rocksalt potassium chloride, (001) surface, 15.6 Å thin film / HSE06 / computed smallest valence-to-conduction band gap at the same k-point: 6.247 eV [experiment: bulk KCl (Fm-3m): band gap 8.7 eV (single crystal, direct)]
WSSe (space group R3m), isolated sheet, 2 layers thick / HSE06@PBE / computed smallest valence-to-conduction band gap at the same k-point: 1.793 eV [experiment: WSSe (alloy, P63/mmc): optical gap 1.77 eV (1 layer, micro-photoluminescence peak)]
H-lanthanum borate / PW91 / computed smallest valence-to-conduction band gap at the same k-point: 4.371 eV
carobbiite (potassium fluoride), (001) surface, 13.6 Å thin film / PBE+D4 / computed smallest valence-to-conduction band gap at the same k-point: 5.304 eV [experiment: bulk KF (rock-salt, Fm-3m): band gap 11.0 eV (approximate)]
BaAgAs (space group P6_3/mmc), (11-20) surface, 4.6 Å thin film / r2SCAN / computed smallest valence-to-conduction band gap at the same k-point: 1.010 eV
InGaSe2 (space group R3m), sheet, 2 layers / PBE+D3(BJ) / computed smallest valence-to-conduction band gap at the same k-point: 1.095 eV
carbon dioxide (CO2), thin (0001)-oriented layer, about 8 Å thick, with selenium in place of the outermost oxygen / HSE06@PBE / computed smallest valence-to-conduction band gap at the same k-point: 2.988 eV
rocksalt rubidium chloride, (001) surface, 6.5 Å thin film / vdW-DF-cx / computed smallest valence-to-conduction band gap at the same k-point: 5.455 eV [experiment: bulk RbCl (Fm-3m): band gap 8.5 eV]
silicon-I, (110) surface, slab thickness 5.8 Å, H-passivated / HSE06 / computed smallest valence-to-conduction band gap at the same k-point: 2.222 eV [experiment: bulk Si (Fd-3m): smallest direct gap 3.4 eV (300 K)]
Sb4Se3Te3 (space group C2/m), isolated sheet, 1-layer / HSE06+D3(BJ) / computed smallest valence-to-conduction band gap at the same k-point: 1.225 eV
SiSn (space group F-43m), (110) surface, 6.4 Å film, hydrogen-capped / HSE06@PBE / computed smallest valence-to-conduction band gap at the same k-point: 2.042 eV
boron arsenide (BAs) (space group P3m1) / GLLB-SC / computed smallest valence-to-conduction band gap at the same k-point: 1.151 eV [experiment: BAs (zinc blende, F-43m): smallest direct gap 4.12 eV (300 K, spectroscopic ellipsometry)]